First-principles data

Compound & Symmetry & Case & Theory & Remark & Result & lab value \\
\hline
RbNa$_{2}$BO$_{3}$ & Pmmn & boron-site germanium, 1 in 4 & PBEsol & - & net spin magnetisation per cell 1 Bohr magnetons; largest local spin magnetic moment μ$_{spin}$ 0.122 Bohr magnetons & - \\
CdZnO$_{2}$ (cadmium zinc oxide) & Cm & neutral cadmium vacancy, under +3% of biaxial strain in the (10-10) plane (on the ordered crystal's own axes), 36-atom cell & r2SCANh & - & net spin magnetisation per cell 2 Bohr magnetons; largest local spin magnetic moment μ$_{spin}$ 0.465 Bohr magnetons & - \\
dhcp La & P6$_{3}$/mmc & (0001) surface, 6.1 Å film & revPBE & - & work function Φ 3.12 eV & La (P63/mmc): work function 3.5 eV (photoelectric measurement) \\
Ni2MgSn & Fm-3m & - & PBEsol & - & D(E) averaged from about 0.4 eV below to about 0.4 eV above E$_{F}$ 0.538 states/eV per atom & - \\
stannite CuZn$_{2}$GaS$_{4}$ & - & - & SevenNet-0 (machine-learned potential) & - & formation enthalpy -0.69 eV atom⁻¹ & - \\
rock-salt LaTe & - & - & rVV10 & - & D(E) averaged from about 0.2 eV below to about 0.2 eV above E$_{F}$ 0.709 states/eV per atom; mean carrier speed at the Fermi energy 6.411 10⁵ m/s & - \\
AlPN$_{2}$ & - & aluminum-site germanium in a sheet, 12.5% Ge & PBE & doubtful & net spin magnetisation per cell 0.110 Bohr magnetons; largest local spin magnetic moment μ$_{spin}$ 0.006 Bohr magnetons & - \\
intermetallic NbMn & - & film, in (010) orientation,, about 11 Å thick ({110} on the underlying cubic axes), with Fe for the outermost Mn & PBE & - & average nearest-neighbor distance 2.562 Å; distance between the outermost atomic planes 9.201 Å; shortest interatomic distance between a substituted site and the remainder of the film 2.506 Å & - \\
δ-AuSn & - & (11$\bar{2}$0) surface, 8.6 Å film & PET-OMat-S (machine-learned potential) & - & γ$_{surf}$ 0.60 J/m² & - \\
LiAuAsCl & Pmmn & neutral gold-on-chlorine antisite defect, 32-atom cell, from the pure elements & PBEsol & doubtful & formation energy 3.02 eV & - \\
GeSi$_{2}$ & Imm2 & neutral germanium vacancy, 30-atom cell & r2SCAN & - & mean outward displacement of first-shell atoms from the defect site -0.261 Å; maximum host-atom displacement Δr$_{max}$ 0.485 Å & - \\
elpasolite Cs$_{2}$LiYCl$_{6}$ & - & cesium-site rubidium, 1 in 8 & r2SCAN & - & substitution energy 0.22 eV & - \\
intermetallic FeCoPt$_{2}$ & Pmmm & (1 1 0) surface, 8.7 Å film & PBEsol & - & D(E) averaged from about 0.2 eV below to about 0.2 eV above E$_{F}$ 0.987 states/eV per atom; spin polarisation in the vicinity of the Fermi level -57.54 %; largest local spin magnetic moment μ$_{spin}$ 3.013 Bohr magnetons & - \\
tetragonal WSi$_{2}$ & I4/mmm & neutral hydrogen in an interstitial position, under +1% of biaxial strain in the (001) plane, 27-atom cell, W-rich & r2SCAN & doubtful: it includes the strain energy of another functional's geometry & formation energy 1.52 eV & - \\
intermetallic Cu$_{3}$Al & P2$_{1}$/m & (0 1 0) surface, 6.7 Å film & PBE+D3 & - & work function Φ 4.23 eV & - \\
NaLiBi$_{2}$O$_{6}$ (sodium lithium bismuth oxide) & R32 & - & SevenNet-l3i5+D3(BJ) (machine-learned potential) & - & Γ-point frequency of the computational cell's topmost phonon branch 656.3 cm⁻¹ & - \\
TaVC$_{2}$ (tantalum vanadium carbide) & P4/mmm & (1 1 0) surface, 8.6 Å film & r2SCAN & - & D(E) averaged from about 0.2 eV below to about 0.2 eV above E$_{F}$ 0.546 states/eV per atom & - \\
L12 Au$_{3}$Cu & - & (1 1 1) surface, 9.2 Å film & PET-MAD-S 1.6 (machine-learned potential) & - & γ$_{surf}$ 0.97 J/m² & - \\
WSSe & P$\bar{3}$m1 & two-dimensional (2D) nanosheet, 1 layer & PBE+D3(BJ) & - & calculated VBM–CBM gap 1.79 eV & WSSe (P3m1): optical gap 1.9 eV (film, 1 layer, 0 K, photoluminescence) \\
Al$_{2}$GaInO$_{6}$ & R3 & neutral In-site vacancy, 40-site supercell, all Δμ = 0 relative to the elemental phases & PBE+D3(BJ) & doubtful: it includes the strain energy of another functional's geometry & formation energy 7.48 eV & - \\
Si$_{3}$Ge$_{2}$Sn & Imm2 & neutral silicon vacancy (site 3 of 3), 30-atom cell, from the pure elements & PBEsol & - & formation energy 1.04 eV & - \\
SrAl4 & I4/mmm & - & WC & - & D(E) averaged from about 0.4 eV below to about 0.4 eV above E$_{F}$ 0.291 states/eV per atom & - \\
intermetallic NiAl & - & film, in (110) orientation,, about 8 Å thick, with Ga for the outermost Al & LDA & - & work function Φ 5.05 eV & - \\
Sn$_{3}$S$_{5}$Se & Cm & two-dimensional (2D) nanosheet, 1 layer & PBE+D3(BJ) & doubtful & E$_{vac}$ − E$_{CBM}$ 5.12 eV & - \\
Na$_{3}$In$_{2}$CoO$_{6}$ (sodium indium cobalt oxide) & C2/m & (0 1 0) surface, 14.1 Å film & LDA & - & E$_{vac}$ − E$_{CBM}$ 3.52 eV & - \\
In$_{5}$NP$_{3}$As & Imm2 & - & r2SCAN+D3(BJ) & doubtful: the gap is so narrow that the bands may be inverted & effective mass of electrons 0.03 m_e & - \\
Mg$_{2}$CdO$_{3}$ (magnesium cadmium oxide) & P$\bar{3}$m1 & (10$\bar{1}$0) surface, 5.4 Å film & PBE+D3 & - & E$_{vac}$ − E$_{CBM}$ 2.73 eV & - \\
Pb$_{2}$HfTiO$_{6}$ (lead hafnium titanium oxide) & I4mm & - & HSE03 & - & calculated VBM–CBM gap 3.54 eV & - \\
MgZnSe$_{2}$ (magnesium zinc selenide) & R3m & magnesium-site gallium, 1 in 7 & PBE & - & lattice constant a 4.146 Å; unit cell dimension c 20.52 Å; average distance from the dopant site to its 4 nearest neighbors 2.607 Å; relative variation of the volume per atom 0.763 % & - \\
intermetallic LaPdCu$_{4}$ & R3m & palladium-site indium, 1 in 4 & PET-OMat-S (machine-learned potential) & - & substitution energy 1.51 eV & - \\
SnGe$_{3}$ (tin germanide) & P3m1 & neutral hydrogen in an interstitial position, 32-atom cell, Ge-rich & AM05 & doubtful: it includes the strain energy of another functional's geometry & formation energy 0.90 eV & - \\
GeSSe & P3m1 & two-dimensional (2D) nanosheet, 4 layers & HSEsol & doubtful: the step to a band edge, which was taken from another method's bands, may not hold here & IP 5.58 eV & - \\